ordered Sn0.25Si0.75O2 (Cmmm) by GGA-PBEsol → volume 8.9 Å³/atom
Sn3PtS6Se2 (P3m1) by r2SCAN+rVV10 → calculated band gap 0.55 eV
2H-WSe2 by optB88-vdW → volume 21.5 Å³/atom [lab value: volume = 20.15 Å³/atom (diffraction)]
ordered KMg0.5Cd0.5As (P-4m2) by PET-OMAD-S (machine-learned potential) → bulk modulus 28 GPa
NiIr3 (Pm-3m) by MACE-MPA-0 (machine-learned potential) → shear modulus (Hill average) 165.2 GPa, Young's modulus (Hill average) 426.7 GPa, elastic constant C11 516.1 GPa, elastic constant C12 254.1 GPa, elastic constant C44 192.8 GPa, Poisson's ratio (Hill average) 0.292
VSn2S2Se4 (P3m1) by MS-B86bl → magnetic moment 0.12 μB/atom
ordered Ba1.5Ca0.5SnBi (Fmmm) by GGA-PBEsol → bulk modulus 34 GPa
NaNbO2 (P63/mmc) by GGA-PBEsol → volume 11.0 Å³/atom [lab value: volume = 11.01 Å³/atom (diffraction)]
AgCd2GaSeS3 (Cm) by GGA-PBEsol → hole mass (harmonic mean over directions) 0.308 m_e, shear modulus (Hill average) 18.81 GPa, Young's modulus (Hill average) 51.31 GPa, highest zone-centre vibration of the computed cell 331.2 cm⁻¹, energy of mixing from AgCd2GaS4 and AgCd2GaSe4 in the I-42m structure 3.050 meV/atom, Poisson's ratio (Hill average) 0.364
CrBr2Cl (P1) by rVV10 → volume 25.4 Å³/atom
ordered NaCuS0.5Se0.5 (Amm2) by r²SCAN → formation energy -0.71 eV/atom
Mo3Rh2Cu3 (P-4m2) by r²SCAN → volume 13.7 Å³/atom